Formula & Symmetry & Theory & Formation energy [eV per atom] & expt. \\
\hline
auricupride (Cu3Au) & - & revPBE & -0.04 & formation enthalpy -29 kJ/mol, or -0.074 eV/atom (320 K) \\
HoIr2 & Fd-3m & MACE-MPA-0 (a learned potential that was trained on PBE), at its own relaxed structure and not DFT's & -0.82 & - \\
α-Bi2O2(SeO3) & - & HSE06, corrected for spin-orbit coupling & -0.95 & formation enthalpy -902.5 kJ/mol, or -1.169 eV/atom (298.15 K, determinations scatter widely, none recommended, solution calorimetry) \\
cubic Laves phase HfV2 & - & PBE+D3 & 0.06 & - \\
KCu4AsS4 & P21 & r2SCAN+D3 & -0.46 & - \\
CsCl-type YCu & - & PET-OMATPES (a learned potential that was trained on r2SCAN), at its own relaxed structure and not DFT's & -0.24 & formation enthalpy -39 kJ/mol \\
Cs3Nb2AsSe11 & Cc & BLYP & -0.80 & - \\
corundum-type Mg4Ta2O9 & - & HSE06, corrected for spin-orbit coupling & -2.93 & - \\
Ba6BiB3S12 & P21/c & r2SCAN, corrected for spin-orbit coupling & -1.64 & - \\
Li(H2SeO3)(HSeO3) & Pc & MS2 & -1.05 & formation enthalpy -1371.7 kJ/mol (single crystal, 298.15 K, solution calorimetry) \\
Sr2Si5N8 & Pmn21 & r2SCAN meta-GGA & -1.39 & - \\
PdPb2 & I4/mcm & revTPSS & -0.20 & - \\
YAB (YAl3(BO3)4) & - & SCAN & -3.12 & - \\
ZrAu2 & I4/mmm & r2SCAN+rVV10, corrected for spin-orbit coupling & -0.67 & - \\
CeMoO4Cl & Pc & HSE06 hybrid DFT & -2.59 & - \\
LaNiO2 & P4/mmm & r2SCAN0 & -2.70 & - \\